First-principles data

FeVO4 [Cc]
functional: r2SCAN+U
largest atomic moment: 3.89 μB
magnetisation: 0.00 T
lead of parallel spins over the best other order: -109.6 meV per magnetic atom
lab value: FeVO4 (P-1): ordered moment 4.51 μB (for Fe, the largest of three sites, along the ellipse's major axis, at 2 K, by neutron diffraction)

Ta3Ir2B6 [Amm2], no spin
functional: PBE
volume: 10.4 Å³/atom

cobaltous oxide (CoO) [#36]
functional: r2SCAN+U
volume: 11.9 Å³/atom
lab value: CoO (Fm-3m): volume 9.68 Å³/atom (diffraction)

Hg<sub>5</sub>Ga<sub>2</sub>Ge<sub>2</sub>Se<sub>11</sub> [#1]
functional: r2SCAN
volume: 28.2 Å³/atom

LiMnGaAs<sub>2</sub> (lithium manganese gallium arsenide) [#115]
functional: r2SCAN
theoretical least direct gap: 1.09 eV

BaLaFeTiO<sub>6</sub> [#216]
functional: r2SCAN+U
spin polarisation of a current along its best direction: 0.0 %
largest altermagnetic splitting: 0.00 eV
mean altermagnetic splitting: 0.000 eV

silver(III) fluoride (AgF<sub>3</sub>) [#15]
functional: r2SCAN
theoretical least direct gap: 0.13 eV

intermetallic LiRaPt [#194]
functional: r2SCAN
volume: 26.7 Å³/atom

divanadium hydride (V<sub>2</sub>H) [#131]
functional: r2SCAN
largest atomic moment: 1.53 μB
magnetisation: 0.32 T
size of the spin polarisation at Fermi level: 35 %
lead of parallel spins over the best other order: 54 meV per magnetic atom

CeAg3Al6 [P6/mmm, hexagonal]
functional: r2SCAN
volume: 18.7 Å³/atom

Li<sub>2</sub>SrSiS<sub>4</sub> [#121]
functional: r2SCAN+rVV10
volume: 20.2 Å³/atom

KCuO [I41/amd]
functional: r2SCAN
density: 3.05 g/cm³
energy above competing phases: 88 meV/atom
cohesive energy: 3.53 eV/atom
lab value: KCuO (KAgO type, I-4m2): density 3.32 g/cm³ (X-ray density)

intermetallic CaZn [#221]
functional: r2SCAN
density: 3.59 g/cm³
energy above competing phases: 22 meV/atom
cohesive energy: 2.01 eV/atom
states at Fermi level: 0.60 per eV per atom
lab value: CaZn (CrB type, Cmcm): density 3.23 g/cm³ (X-ray density, X-ray diffraction)

Li<sub>11</sub>Mn<sub>5</sub>SbO<sub>18</sub> [#9]
functional: r2SCAN+U
energy of formation: -2.14 eV/atom

HfVB<sub>4</sub> (hafnium vanadium boride) [#191]
functional: r2SCAN
net moment: 0.00 μB/atom

KNiO(PO<sub>4</sub>) [#33]
functional: r2SCAN+U
remark: the magnetic order is undecided
largest atomic moment: 0.92 μB
magnetisation: 0.00 T
size of the spin polarisation at Fermi level: 100 %